Computed values

Q: What does HISS give for tetragonal Ti5Se4 (I4/m, No. 87)?
A: The near-Fermi-level density of states (DOS, window half-width ≈ 0.4 eV) is 0.477 states/eV per atom.

As measured, bulk SrCu2As2 (I4/mmm) has a band gap of 0 eV (metallic, no gap).
Task: estimate the HSE12s result for the (100) face of tetragonal SrCu2As2 (P4/nmm, No. 129) (film thickness 10.6 Å).
Answer: theoretical bandgap energy 0.00 eV

Q: What does MS1 give for neutral Sb_Sr in tetragonal Sr2ScSbO6 (I4/m, No. 87) (supercell size: 30 atoms)?
A: The theoretical maximum gap around the Fermi energy is 2.251 eV and the theoretical highest occupied to lowest unoccupied eigenvalue gap is 0.355 eV.

Task: estimate the r²SCAN+D3(BJ) result for trigonal TiPt4S4Se6 (P3m1, No. 156).
Answer: near-Fermi-level density of states (DOS, window half-width ≈ 0.4 eV) 0.188 states/eV per atom

Q: What does rVV10 give for neutral v_As (next to 4 Ga) in tetragonal Ga4BAs5 (I-4, No. 82) (40-atom supercell, referenced to the pure elements) (remark: doubtful: it includes the strain energy of another functional's geometry)?
A: The energy of formation is 2.09 eV.

Q: What does r²SCAN give for the (110) face of tetragonal Nb2Co2GaSb (I-42d, No. 122) (film thickness 6.1 Å)?
A: The average nearest-neighbour interatomic distance is 2.434 angstrom, the slab thickness d between the centres of the outermost atoms is 4.590 angstrom and the closest atom–atom distance is 2.389 angstrom.

Q: What does GW (G0W0 from r²SCAN) give for neutral Te_Se in monoclinic LaAgSeTe (P2_1/c, No. 14) (supercell size: 32 atoms)?
A: The theoretical maximum gap around the Fermi energy is 1.228 eV and the theoretical highest occupied to lowest unoccupied eigenvalue gap is 1.228 eV.

Task: estimate the r²SCAN+D3(BJ) result for S_P (site 3 of 4) in rhombohedral AlB3P4 (R3m, No. 160) (1 in every 16 substituted) (remark: doubtful: it includes the strain energy of another functional's geometry).
Answer: energy of substitution -0.56 eV